Computed values

In the lab, SrRuO3 (Pnma) shows an ordered moment of 1.4 μB (for Ru, at a low temperature, by neutron diffraction, on a powder). According to r2SCAN, SRO (I4/mcm, tetragonal) (at 3 GPa) has a density of states within about 0.2 eV of the Fermi level of 0.240 states/eV per atom, a spin polarisation near the Fermi level of -89.18 % and a largest spin moment on one atom of 1.423 μB.

At the WC level, cubic TiLaO3 (Pm-3m, cubic) shows a density of states within about 0.2 eV of the Fermi level of 0.416 states/eV per atom.

At the BEEF-vdW level, NpAsTe (P4/nmm, tetragonal) (+3% uniaxial strain along [001]) shows a density of states within about 0.2 eV of the Fermi level of 1.770 states/eV per atom, a spin polarisation near the Fermi level of 90.07 %, a largest spin moment on one atom of 3.737 μB, an energy relative to the unstrained cell of 3.741 meV/atom and a uniaxial stress, positive in tension of 1.438 GPa.

At the PBEsol level, TaCo5 (P-62m, hexagonal) (on the lattice of TaCu5) shows a density of states within about 0.2 eV of the Fermi level of 1.241 states/eV per atom, a spin polarisation near the Fermi level of -41.86 % and a largest spin moment on one atom of 1.121 μB.

According to HSEsol, Fe2PtAl3 (P4/mmm, tetragonal) (+2% uniaxial strain along [100], other dimensions held) has a density of states within about 0.2 eV of the Fermi level of 0.247 states/eV per atom, a spin polarisation near the Fermi level of -15.11 % and a largest spin moment on one atom of 2.537 μB.

As measured, Mn3Ga (D0_19, P63/mmc) at ambient pressure has an ordered moment of 2.4 μB (for Mn). At the r2SCAN level, D019 Mn3Ga (P63/mmc) (at 4 GPa) (remark: not the ground state) shows a density of states within about 0.2 eV of the Fermi level of 0.768 states/eV per atom, a spin polarisation near the Fermi level of -56.04 % and a largest spin moment on one atom of 3.464 μB.

At the PBEsol level, Hf6CoGa2 (P-62m) shows a density of states within about 0.2 eV of the Fermi level of 1.087 states/eV per atom.

According to LAK, La3FeSn (P4mm) has a density of states within about 0.2 eV of the Fermi level of 0.449 states/eV per atom.

At the r2SCAN level, PtTi4Al5 (P4/m) (+2.4% uniaxial strain along [001]) shows a density of states within about 0.2 eV of the Fermi level of 0.538 states/eV per atom, an energy relative to the unstrained cell of 2.062 meV/atom and a uniaxial stress, positive in tension of 1.703 GPa.

At the r2SCAN level, Sc4RuNi2Zn (R-3m, rhombohedral) shows a density of states within about 0.2 eV of the Fermi level of 0.562 states/eV per atom.

According to HSE06, SrAg6As2 (P4/mmm, tetragonal) (at 12 GPa) has a density of states within about 0.2 eV of the Fermi level of 0.240 states/eV per atom.

According to PBEsol, Hg2Pb2SnSe5 (I4/mmm, tetragonal) (at 4 GPa) has a density of states within about 0.2 eV of the Fermi level of 0.227 states/eV per atom.

According to r2SCAN, tetragonal dimolybdenum nitride (+2.4% uniaxial strain along [110]) has a density of states within about 0.2 eV of the Fermi level of 0.661 states/eV per atom, an energy relative to the unstrained cell of 8.228 meV/atom and a uniaxial stress, positive in tension of 9.174 GPa.

At the HSEsol+SOC level, Ta2W3Ti2 (R-3m, rhombohedral) (on the lattice of Ta2W3Mo2) shows a density of states within about 0.2 eV of the Fermi level of 0.904 states/eV per atom.

According to HLE17, Sc5P4S (I4/mmm, tetragonal) has a density of states within about 0.2 eV of the Fermi level of 0.228 states/eV per atom.

According to HSE06, Zr4C2PSe (P-6m2, hexagonal) (on the lattice of Ti4C2PSe) has a density of states within about 0.2 eV of the Fermi level of 0.277 states/eV per atom, a shear modulus (Hill average) of 191.9 GPa, a Young's modulus (Hill average) of 496.9 GPa, an elastic constant C11 of 557.5 GPa, an elastic constant C12 of 279.7 GPa and an elastic constant C13 of 332.4 GPa.